First-principles data

Task: estimate the DFT (r2SCAN) result for Ba3Lu4O9 (R3, #146) (+0.75% axial strain in the [1-100] direction).
Answer: V/N 16 A^3/atom
Experimentally, unstrained Ba3Lu4O9 (R3) has a volume of 16.24 Å³/atom (diffraction).

Q: What does DFT-PBEsol give for Sc2ZnTiO6 (R-3, #148)?
A: The V/N is 11 A^3/atom.

Task: estimate the DFT (LDA) result for CaYRh2 (Fm-3m).
Answer: V/N 18 A^3/atom

Q: What does DFT (LDA) give for AgAu2TeSe3Br (Cm, #8)?
A: The V/N is 25 A^3/atom.

Task: estimate the DFT (r2SCAN) result for AgMn2GaTe4 (I-42m, #121) (remark: not the ground state).
Answer: V/N 31 A^3/atom

Q: What does DFT (r2SCAN) give for Zr2MgAl (Cmmm)?
A: The V/N is 20 A^3/atom.

Task: estimate the r²SCAN+D3(BJ)-ATM result for BaSnWO6 (P312, #149).
Answer: V/N 16 A^3/atom

Task: estimate the DFT-PBEsol result for Sr2MnO3 (Immm).
Answer: V/N 14 A^3/atom

Task: estimate the DFT (r2SCAN) result for fct CoPt.
Answer: V/N 13 A^3/atom
In the lab, it shows a volume of 13.34 Å³/atom (diffraction).

Task: estimate the PBEsol+U result for Y3GaC (Pm-3m, #221).
Answer: V/N 22 A^3/atom

Q: What does DFT-PBEsol give for Mg5Au3 (Cmmm, #65)?
A: The V/N is 18 A^3/atom.

Q: What does r²SCAN+rVV10 give for CaPtSi2 (P63/mmc, #194)?
A: The V/N is 18 A^3/atom.

Q: What does SevenNet-l3i5 (machine-learned potential) give for AuRhS2 (R-3m)?
A: The V/N is 20 A^3/atom.

Q: What does DFT-PBEsol give for hexagonal LiO (P63/mmc, #194) (-1% equibiaxial strain in (11-20))?
A: The V/N is 8 A^3/atom.
Measurements on unstrained LiO (P63/mmc) find a volume of 8.47 Å³/atom (diffraction).

Q: What does DFT (LDA) give for L12 PtPd3 (Pm-3m, #221)?
A: The V/N is 14 A^3/atom.

Task: estimate the PBEsol+D3(BJ) result for β-Lu2Si2O7 (-1.5% equibiaxial strain in (100)).
Answer: V/N 12 A^3/atom
Experimentally, unstrained Lu2Si2O7 (C2/m) has a volume of 12.51 Å³/atom (293 K, diffraction).